Calculated properties

Compound; Space group; Case; Theory; Result; measured
MnVCl6; C2; -; r2SCAN+U; "largest atomic moment 4.43 μB; magnetisation 0.35 T; lead of parallel spins over the best other order 1 meV per magnetic atom"; -
Li2LuScO4; I-4m2; -; r2SCAN; electronic permittivity by r2SCAN 3.81; -
K2CaAu3Bi3; P63/mcm; no spin; r2SCAN; "density 7.91 g/cm³; cohesive energy 2.76 eV/atom; states at Fermi level 0.966 per eV per atom"; -
monoclinic manganese aluminum chloride MnAlCl5; C2/c; -; r2SCAN+U; "density 2.26 g/cm³; energy above competing phases 20 meV/atom"; -
tetragonal tin(IV) fluoride; I41md; -; r2SCAN; volume 13 Å³ per atom; SnF4 (I4/mmm): volume 13.01 Å³/atom (diffraction)
ScSeBr; R3m; -; r2SCAN+rVV10; "density 4.19 g/cm³; energy above competing phases 45 meV/atom; cohesive energy 4.72 eV/atom"; -
orthorhombic WOF3; Immm; -; r2SCAN+rVV10; volume 12 Å³ per atom; -
cubic copper tungsten sulfide Cu4WS5; F-43m; -; r2SCANh; energy of formation -0.3 eV per atom; -
trigonal RbGd3O4F2; P-3m1; -; r2SCAN+rVV10; volume 16 Å³ per atom; -
monoclinic cesium cobalt manganese sulfide Cs2CoMnS4; C2/c; -; r2SCAN; energy of formation -1.1 eV per atom; -
Tl3PS4; P21; no spin; r2SCAN+rVV10; calculated least direct gap 2.30 eV; Tl3PS4 (Pnma): band gap 2.0 eV (from S K emission and absorption edges, error 0.2 eV, X-ray emission and absorption)
rhombohedral sodium lutetium selenide NaLuSe2; R-3m; -; r2SCAN; "energy to give off solid Se 3.87 eV per Se atom; mass that the first step gives off as Se 44.4 %"; -
tetragonal intermetallic RePt; P4/mmm; -; r2SCAN; energy of formation 0.0 eV per atom; -
Al3BO6; P21; -; DD-r2SCANH; calculated band gap 9.9 eV; -
monoclinic mercury palladium oxide HgPdO2; C2/m; -; r2SCAN; energy of formation -0.4 eV per atom; -
triclinic Na3BiOsVO8; P1; -; a learned potential, on a structure that the potential relaxed and DFT didn't; "volume by a learned potential, on a structure that it relaxed and DFT didn't 13.74 Å³ per atom; formation energy by a learned potential, on a structure that it relaxed and DFT didn't -1.713 eV per atom; energy above rivals by a learned potential, on a structure that it relaxed and DFT didn't 81 meV per atom"; -
orthorhombic nickel oxyhydroxide; Fdd2; -; r2SCAN; volume 7 Å³ per atom; -
rhombohedral cesium platinum selenide Cs2Pt3Se4; R-3m; -; HSEsol; calculated band gap 2.4 eV; -
rhombohedral lithium platinum oxide Li4Pt3O8; R-3m; -; r2SCAN; volume 11 Å³ per atom; -
orthorhombic potassium palladium rhodium fluoride KPdRhF6; Pmmm; -; r2SCAN; volume 16 Å³ per atom; -
cubic lithium thiophosphate; P-43m; start: r²SCAN; GW (G₀W₀@r2SCAN); calculated band gap 5.8 eV; -
orthorhombic lutetium gold nitride Lu3AuN; Pnma; ISPIN = 1; r2SCAN; "density 12.57 g/cm³; cohesive energy 5.48 eV/atom; states at Fermi level 0.67 per eV per atom"; -
ScTa3C4; Pm-3m; -; LDA; energy of formation -0.8 eV per atom; -
orthorhombic magnesium iridium germanide MgIrGe; Pnma; -; r2SCAN; bulk modulus 144 GPa; -